DFT results

Ba4Ni2Ir3In [P2/m] was studied in r2SCAN, where its computed electronic band gap equals 0.00 eV.
cubic Ga2Th2O7 [Fd-3m, cubic] was studied in HSE06, where its computed electronic band gap equals 4.53 eV.
Within HSEsol, monoclinic Mg15AlTe8Se8 [Cm, monoclinic] is found to have a computed electronic band gap of 1.39 eV.
Within r2SCANh, monoclinic CaSeO3 (calcium selenite) [P2_1/c, monoclinic] is found to have a computed electronic band gap of 5.67 eV.
Within HSE06, hexagonal Na3As (sodium arsenide) [P6_3/mmc, hexagonal] is found to have a computed electronic band gap of 0.78 eV.
Within r2SCANh, triclinic Ge6Si6TeS23 [P1, triclinic] is found to have a computed electronic band gap of 2.71 eV.
cubic Ca2ZnSn [Fm-3m, cubic] was studied in HSE06, where its computed electronic band gap equals 0.00 eV.
Within HSE06, orthorhombic Rb3KPd2Te2O10 [Pmmn, orthorhombic] is found to have a computed electronic band gap of 3.41 eV.
Within r2SCAN+rVV10, cubic Cs3AsO3 [P2_13, cubic] is found to have a computed electronic band gap of 3.64 eV.
Within HSE06, In2Ga7AlAs10 [P1] is found to have a computed electronic band gap of 1.33 eV.
Within r2SCAN, Co3ZnGe4 [R-3m] is found to have a computed electronic band gap of 0.00 eV.
monoclinic Al4Si2C5 [P2_1/c, monoclinic] was studied in HSE06, where its computed electronic band gap equals 2.31 eV.
Within r2SCAN+rVV10, tetragonal Y2C2Te [I4_1/amd, tetragonal] is found to have a computed electronic band gap of 0.00 eV.
Within r2SCAN, rhombohedral Pt2Au2Cd [R-3m, rhombohedral] is found to have a computed electronic band gap of 0.00 eV.
hexagonal Th2Mg3Bi3 [P6_3/mcm, hexagonal] was studied in r2SCAN+rVV10, where its computed electronic band gap equals 0.00 eV.
Experimentally, Mn2Ga2S5 (P-3m1) has a band gap of 1.58 eV (powder, diffuse reflectance). Within HSE06, trigonal Mn2Ga2S5 [P-3m1, trigonal] is found to have a computed electronic band gap of 1.53 eV.